Simulation summary

compound & space group & case & method & remark & result & experiment \\
\hline
rhombohedral Sc2SiS & R-3m & - & r²SCAN & - & G 47.7 GPa; Young's modulus of elasticity 121 GPa; Poisson's ratio ν 0.26; theoretical density 3.24 g/cm^3; modulus of hydrostatic compression 85.0 GPa; universal anisotropy factor AU 1.2 & - \\
cubic francium manganese iodide Fr2MnI6 & Fm-3m & - & r2SCAN+U+rVV10 & - & magnetic moment per atom 0.34 μB/atom & - \\
monoclinic potassium lead iron bromide KPbFe2Br8 & C2/m & - & HSE & - & calculated smallest direct gap 0.17 eV; calculated electronic band gap Eg with SOC included 0.15 eV & - \\
trigonal cesium manganese plutonium fluoride CsMnPuF6 & P312 & - & r2SCAN+U & - & local magnetic moment on Mn 4.27 μB; local magnetic moment on Pu -4.37 μB; local magnetic moment on F 0.03 μB & - \\
hexagonal calcium fluoride CaF2 & P-62m & - & r²SCAN & - & G 47.1 GPa; Young's modulus of elasticity 122 GPa; Poisson's ratio ν 0.29; theoretical density 3.57 g/cm^3; modulus of hydrostatic compression 97.9 GPa; universal anisotropy factor AU 0.13 & CaF2 (Fm-3m): Young's modulus 96 GPa, Poisson's ratio 0.28 (polycrystal, hot forged), density 3.18 g/cm³ (natural), bulk modulus 84.1 GPa (single crystal, 298 K, from single-crystal elastic constants); CaF2 (phase not stated): shear modulus 43.9 GPa (polycrystal, 195 K, Hill average computed from single-crystal elastic constants) \\
Sr2Ir3CuSb4 & P-4m2 & - & r²SCAN & - & imaginary part of the interband dielectric function at 3 eV 6.8; imaginary part of the interband dielectric function at 5 eV 8.3 & - \\
triclinic strontium cobalt iridium oxide Sr2CoIrO6 & P-1 & - & r2SCAN+U & - & electron effective mass for density of states calculations 1.8 m₀; electron effective density of states (Nc) at 300 K 6.2e+19 per cm³; ΔE to next CB (same spin) 0.04 eV; hole effective mass mp* 3.6 m₀; hole DOS mass mdh 3.7 m₀; 300 K effective density of valence-band states NV 1.8e+20 per cm³ & - \\
LiGd2OsO6 & P21/c & - & r²SCAN & - & closest Os–O contact distance 1.96 angstrom; closest Li–O contact distance 2.05 angstrom; closest Gd–O contact distance 2.28 angstrom & - \\
cubic barium uranium oxide Ba6UO8 & Fm-3m & - & r2SCAN+U & - & enthalpy of formation -3.03 eV atom⁻¹ & - \\
orthorhombic Ni-Cu-Zn compound Ni5Cu6Zn & Cmmm & - & r²SCAN & - & ⟨q_Bader⟩(Ni) -0.05 e; ⟨q_Bader⟩(Cu) -0.01 e; ⟨q_Bader⟩(Zn) 0.32 e & - \\
orthorhombic niobium silicide Nb2Si & Pnma & - & r²SCAN & - & G 112 GPa; Young's modulus of elasticity 282 GPa; Poisson's ratio ν 0.26; theoretical density 7.18 g/cm^3; modulus of hydrostatic compression 197 GPa; universal anisotropy factor AU 0.33 & - \\
PmHBr2 & R3m & - & r2SCAN+rVV10 shifted to the HSE06 gap & 4f levels left out & lowest photon energy with direct absorption coefficient α_dir ≥ 1 μm⁻¹ 4.62 eV; calculated absorption threshold measured from the band-gap energy 0.01 eV; lowest photon energy with direct absorption coefficient α_dir ≥ 10 μm⁻¹ 4.80 eV; α_direct at λ = 589 nm 0.00 per μm; η_max of an ideal 0.5 μm thick solar cell (direct transitions only) 0.0 % & - \\
monoclinic C12H12CuN12 & C2/c & - & r2SCAN+rVV10 & - & stiffness coefficient c11 37.7 GPa; stiffness coefficient c12 14.3 GPa; stiffness coefficient c13 16.2 GPa; stiffness coefficient c22 19.8 GPa; stiffness coefficient c23 11.5 GPa; stiffness coefficient c33 29.7 GPa & - \\
orthorhombic Zr-Ir-Al compound Zr2Ir2Al & Immm & - & r²SCAN & - & Al quadrupolar coupling constant CQ (absolute value) 17.6 MHz; position of the highest-frequency peak in the aluminum NQR spectrum 4.91 MHz & - \\
orthorhombic SbOF & Pbca & - & r2SCAN+rVV10 & - & atomic volume 16.1 Å^3/atom & SbOF (Pnma): volume 16.62 Å³/atom (diffraction) \\
orthorhombic In2TeCl & Pmmn & - & HSE & - & calculated electronic band gap Eg with SOC included 0.00 eV & - \\
orthorhombic Bi2ZnB2O7 & Pba2 & - & r²SCAN & - & electron effective mass for density of states calculations 0.49 m₀; electron effective density of states (Nc) at 300 K 8.5e+18 per cm³; energy separation to the next conduction band 1.12 eV; hole effective mass mp* 5.4 m₀; hole DOS mass mdh 5.6 m₀; 300 K effective density of valence-band states NV 3.3e+20 per cm³ & - \\
tetragonal Ca-Y-Al compound CaY5Al4 & P4/mmm & - & r²SCAN & - & imaginary part of the interband dielectric function at 3 eV 12; imaginary part of the interband dielectric function at 5 eV 4.0 & - \\
monoclinic strontium titanium iridium oxide Sr6TiIr2O12 & C2/m & recoil-free γ-ray resonance absorption by iridium-193 & r²SCAN & - & Ir isomer shift δ (vs. Ir metal) -1.00 mm/s & - \\
Ba2MgRe2N6 & R-3m & - & r²SCAN & - & closest Re–N contact distance 1.77 angstrom; closest Mg–N contact distance 2.20 angstrom; closest Ba–N contact distance 3.05 angstrom & - \\
monoclinic potassium bismuth titanium oxide KBiTiO4 & P2_1/c & - & r²SCAN & - & convex hull distance ΔE_hull 1 meV atom⁻¹; crystal binding energy relative to isolated atoms 5.08 eV atom⁻¹; theoretical density 5.89 g/cm^3; ΔEf with SOC -2.277 eV atom⁻¹ & - \\
tetragonal lanthanum palladium bismuth arsenide LaPd2BiAs & P4/nmm & - & r²SCAN & - & unscreened Drude ħω_p 3.78 eV; minimum Drude plasma frequency over polarization directions 2.61 eV; energy of the lowest plasmon mode 11.55 eV; solar-weighted absorptance of an optically thick sample 45 %; visible light transmittance of a 10 nm film 27 %; width of the hyperbolic frequency range 0.00 eV & - \\
VSe & P63/mmc & - & HSE & - & calculated VBM–CBM gap 2.69 eV & - \\
In4IBr3 & Cmmm & - & r2SCAN+rVV10 & - & electron effective mass for density of states calculations 0.37 m₀; electron effective density of states (Nc) at 300 K 5.6e+18 per cm³; energy separation to the next conduction band 0.23 eV; hole effective mass mp* 0.26 m₀; hole DOS mass mdh 0.39 m₀; 300 K effective density of valence-band states NV 6e+18 per cm³ & - \\
Pd2CuGa6 & P-3m1 & - & r²SCAN & - & unscreened Drude ħω_p 7.31 eV; minimum Drude plasma frequency over polarization directions 6.07 eV; energy of the lowest plasmon mode 14.64 eV; LSPR quality factor −ε′/ε″ (λ = 633 nm) 0.90; solar-weighted absorptance of an optically thick sample 23 %; visible light transmittance of a 10 nm film 26 % & - \\
CuAsF6 & Fm-3m & - & r²SCAN & - & G 14.4 GPa; Young's modulus of elasticity 39.9 GPa; Poisson's ratio ν 0.38; theoretical density 3.56 g/cm^3; modulus of hydrostatic compression 57.1 GPa; universal anisotropy factor AU 1.6 & - \\
MoI3 & P63/mcm & - & r2SCAN+U+rVV10 & - & spacing between the uppermost valence band and the next one of like spin 0.00 eV & - \\
monoclinic Ba-Mg-In compound Ba2MgIn2 & C2/m & - & r²SCAN & - & atomic volume 36.6 Å^3/atom & - \\
orthorhombic SrB2Se6 & Cmce & - & HSE & - & calculated smallest direct gap 2.53 eV; calculated electronic band gap Eg with SOC included 2.34 eV & - \\
La4NiIr2 & C2/m & - & r²SCAN & - & number of electrons in occupied 5d states per Ir atom 8.0; Ir 5d-band center vs. EF (occupied states) -2.86 eV & - \\
monoclinic calcium lanthanum iridium oxide CaLa2IrO6 & P2_1/c & - & r²SCAN & - & closest Ir–O contact distance 2.00 angstrom; closest Ca–O contact distance 2.24 angstrom; closest La–O contact distance 2.40 angstrom & - \\
monoclinic bismuth scandium selenide BiScSe3 & P2_1/m & - & r2SCAN+rVV10 & - & number of electrons in occupied 6s states per Bi atom 2.0; VBM-referenced center of mass of the occupied Bi 6s partial DOS -10.33 eV; number of electrons in occupied 6p states per Bi atom 2.3; number of electrons in occupied 3d states per Sc atom 1.6; number of electrons in occupied 4p states per Se atom 4.6; VBM-referenced center of mass of the occupied Se 4p partial DOS -2.29 eV & - \\